[EAM (force field)] TiTaCo₆ (P4/mmm, tetragonal), ε_[100] = +1.2%, uniaxial: volume = 12.5 Å³ per atom
[PET-OMat-S (machine-learned potential)] TaRu (P4/mmm): volume = 16.0 Å³ per atom [experiment: volume = 15.37 Å³/atom (diffraction)]
[optB88-vdW] tin(IV) sulfide (P6₃/mmc, hexagonal): volume = 23.0 Å³ per atom
[PBEsol] TiVO₄ (P4̄2₁m, tetragonal): volume = 10.0 Å³ per atom
[PET-MAD-S 1.6 (machine-learned potential)] LiPdGa₂ (Fm3̄m, cubic), at a pressure of 5 GPa: volume = 13.6 Å³ per atom [experiment: LiPdGa2 (Fm-3m) at ambient pressure: volume = 13.87 Å³/atom (diffraction)]
[LDA] HgGeO₃ (R32, rhombohedral): volume = 11.4 Å³ per atom
[PBE] Sn₂GeSi (C2/m, monoclinic), +4.5% (100) biaxial strain: volume = 30.7 Å³ per atom
[PBE] NbSi (Cmmm, orthorhombic): volume = 16.0 Å³ per atom